## AlPS4 (space group I-4), +1.5% biaxial strain in the (001) plane
B1WC results
theoretical smallest direct gap: 3.764 eV

## Ba3CaTa2O9 (space group P-3m1)
PBEsol results
formation energy: -3.1 eV/atom

## CsLaTl2I6 (space group R3, no. 146)
SevenNet-0 (machine-learned potential) results
remark: without LO-TO splitting
highest zone-center phonon frequency: 109 cm-1

## LaTiAu2Ga (space group I-4m2)
r²SCAN results
resistivity from phonons at 300 K (in the basal plane): 87.37 μΩ cm
resistivity from phonons at 300 K (along c): 205.2 μΩ cm
electron-phonon coupling constant λ: 0.609
electrons' mean free path at 300 K: 2.130 nm

## Ta2RhAu (space group P4/mmm, no. 123)
SCAN results
theoretical band gap: 0.0 eV

## In3Al2P2Bi3 (space group R3m, no. 160), fixed In3Al2P2Sb3 cell
GAM results
density of states within about 0.2 eV of the Fermi level: 0.129 states/eV per atom

## CoCuAl2 (space group P4/mmm, no. 123)
r²SCAN results
density of states within about 0.2 eV of the Fermi level: 0.378 states/eV per atom
mean Fermi velocity: 5.611 10⁵ m/s
spin polarisation near the Fermi level: -37.61 %
largest spin moment on one atom: 0.849 μB

## CrB-type HfPt
PET-OMAD-S (machine-learned potential) results
volume: 18 Å³/atom
lab value: HfPt (Pm-3m): volume 16.85 Å³/atom (diffraction)

## InPS3Se (space group P1, no. 1)
r²SCAN results
hole mass (harmonic mean over directions): 0.816 m_e

## hexagonal MgB2
LDA results
density of states within about 0.4 eV of the Fermi level: 0.226 states/eV per atom

## Y2Au2Al (space group Cmmm)
PBEsol results
bulk modulus: 83 GPa

## BaSrCl4 (space group P4/mmm, no. 123)
HSE06 results
theoretical band gap: 6.4 eV